{"formula": "In2Ga3N5", "sg": "C2", "xc": "PBEsol", "m_e* [m0]": 0.08}
{"formula": "GeBi₂STe₃", "case": "nanosheet", "xc": "PBEsol", "heat of formation [eV/atom]": -0.20}
{"formula": "Sb2Te3", "case": "sheet, +1.6% uniaxial strain along a shortest lattice vector", "xc": "PBE", "electron affinity [eV]": 4.46}
{"formula": "Ti3Mn3InSb", "sg": "Amm2", "case": "+1.6% biaxial strain in the (001) plane", "xc": "optB88-vdW", "remark": "doubtful", "computed band-gap energy [eV]": 0.00}
{"formula": "LaLuO3", "sg": "P3m1", "xc": "PBEsol", "heat of formation [eV/atom]": -3.51}
{"formula": "MnPd2", "sg": "Pnma", "xc": "r2SCAN", "DOS within ~0.4 eV of E_F [states/eV per atom]": 0.384, "max. atomic spin moment m_s [μB]": 4.082, "experimental value": "ordered moment 4 μB (orthorhombic, powder, for Mn, sample with 32 at% Mn, neutron diffraction)"}
{"formula": "WMoS₂Se₂", "sg": "#156", "xc": "GLLB-SC", "harmonic mean of the directional hole effective masses [m0]": 0.781}
{"formula": "PtTe2", "sg": "P-3m1", "xc": "rev-vdW-DF2", "lowest Γ-point phonon frequency excluding acoustic modes (imaginary reported as negative) [cm^-1]": 101.3}
{"formula": "AuAg₃In₃Ga", "sg": "#38", "case": "-3% biaxial strain in the (010) plane, other dimensions held", "xc": "PBE", "DOS within ~0.2 eV of E_F [states/eV per atom]": 0.318, "strain energy per atom [meV per atom]": 18.86, "average in-plane stress (tensile positive) [GPa]": -5.103}
{"formula": "tetragonal BaTiO₃", "sg": "#99", "case": "-2% biaxial strain in the (110) plane", "xc": "BLYP", "remark": "doubtful: it relaxed to a cell whose proportions differ from the given one's by over 8%", "strain energy per atom [meV per atom]": 7.914, "average in-plane stress (tensile positive) [GPa]": -4.260}
{"formula": "Si₄GeC₂Sn", "sg": "#6", "case": "Pm order with 57% unlike pairs", "xc": "PBEsol", "DOS within ~0.4 eV of E_F [states/eV per atom]": 0.167, "E_rel (reference: Pm ordering, 71% unlike pairs) [meV per atom]": 48.60}
{"formula": "Mg₃P₂", "sg": "#224", "xc": "PBE", "remark": "without LO-TO splitting", "highest-frequency Γ mode without LO–TO splitting [cm^-1]": 377}
{"formula": "NiSc₂O₄", "sg": "#139", "xc": "PET-OMat-S (machine-learned potential)", "atomic volume [A^3/atom]": 11.2}
{"formula": "HfTiN2", "sg": "P-6m2", "xc": "PBEsol", "DOS within ~0.2 eV of E_F [states/eV per atom]": 0.273, "mean Fermi speed [10⁵ m/s]": 4.204}
{"formula": "WCrGe2Si2", "sg": "Amm2", "case": "+3% biaxial strain in the (001) plane, other dimensions held", "xc": "PBE", "remark": "doubtful", "DOS within ~0.2 eV of E_F [states/eV per atom]": 0.192}
{"formula": "RuCo₃GeSi₃", "sg": "#146", "case": "-1.5% biaxial strain in the (0001) plane", "xc": "PBEsol", "remark": "doubtful", "ε_zz (z normal to the (0001) plane) [%]": 1.279}
{"formula": "CdZnSeTe", "sg": "#25", "xc": "r2SCAN+D3(BJ)", "remark": "doubtful: it includes the strain energy of another functional's geometry", "heat of formation [eV/atom]": -0.43}
{"formula": "SnSb₂S₂Te₂", "sg": "#119", "xc": "AM05", "atomic volume [A^3/atom]": 27.8}
{"formula": "ZnNi2O4", "sg": "Fd-3m", "case": "no spin", "xc": "r2SCAN", "remark": "doubtful", "DOS within ~0.4 eV of E_F [states/eV per atom]": 0.838}
{"formula": "WC-type VN", "xc": "TPSS", "remark": "doubtful", "DOS within ~0.2 eV of E_F [states/eV per atom]": 0.133}
{"formula": "2H-Si", "xc": "PBEsol", "computed band-gap energy [eV]": 0.29, "experimental value": "band gap 1.2 eV (4-layer polytype, optical transmission)"}
{"formula": "CaFCl", "sg": "#194", "case": "+2% biaxial strain in the (11-20) plane", "xc": "PBE", "atomic volume [A^3/atom]": 19.1, "experimental value": "unstrained CaFCl (P4/nmm): volume 17.23 Å³/atom (diffraction)"}
{"formula": "ZrMoS₄", "sg": "#187", "case": "+1.5% uniaxial strain along [11-20], other dimensions held", "xc": "r2SCAN", "remark": "doubtful", "DOS within ~0.2 eV of E_F [states/eV per atom]": 0.140}
{"formula": "Ba₄EuGa₅Pb", "sg": "#38", "xc": "PBE+U", "max. atomic spin moment m_s [μB]": 6.770}
{"formula": "BaSr₂Sn₃O₉", "sg": "#123", "case": "+3% biaxial strain in the (001) plane", "xc": "PBE", "m_e* [m0]": 0.13}
{"formula": "NbWMo₂S₅Se₃", "case": "nanosheet, -1% biaxial strain in its plane", "xc": "PBE", "DOS within ~0.2 eV of E_F [states/eV per atom]": 0.394, "strain energy per atom [meV per atom]": 3.316, "average in-plane stress (tensile positive) [N/m]": -1.471}
{"formula": "MgZnGeSb2", "sg": "P-6m2", "xc": "PET-MAD-S 1.6 (machine-learned potential)", "Hill shear modulus [GPa]": 8.76, "E_Hill [GPa]": 24.46, "elastic tensor component C11 [GPa]": 70.28, "elastic tensor component C12 [GPa]": 36.68, "elastic tensor component C13 [GPa]": 23.23, "elastic tensor component C33 [GPa]": 54.84}
{"formula": "Sn4PtTe10", "sg": "P-3m1", "case": "at 8 GPa", "xc": "rev-vdW-DF2", "unit-cell parameter a [Å]": 4.061, "c-axis length [Å]": 27.86, "density [g cm⁻³]": 8.119, "mean nearest-neighbor separation [Å]": 2.891, "minimum first-shell distance around Pt [Å]": 2.689, "distance from Pt to its farthest first-shell neighbor [Å]": 2.689}
{"formula": "LiSi2N3", "sg": "Cmc21", "case": "+3.38% shear strain between [100] and [001]", "xc": "HSE06@PBE", "computed direct band gap [eV]": 7.082}
{"formula": "Ga₅P₃AsSb", "sg": "#8", "xc": "GFN1-xTB (tight binding)", "compression modulus [GPa]": 63}
{"formula": "AgBiF₄", "sg": "#166", "xc": "GW (G0W0 from PBE)", "computed direct band gap [eV]": 4.765}
{"formula": "ScAlCO", "sg": "#160", "case": "at 20 GPa", "xc": "PBEsol", "atomic volume [A^3/atom]": 11.6, "experimental value": "ScAlCO (R-3m) at ambient pressure: volume 11.55 Å³/atom (293 K, diffraction)"}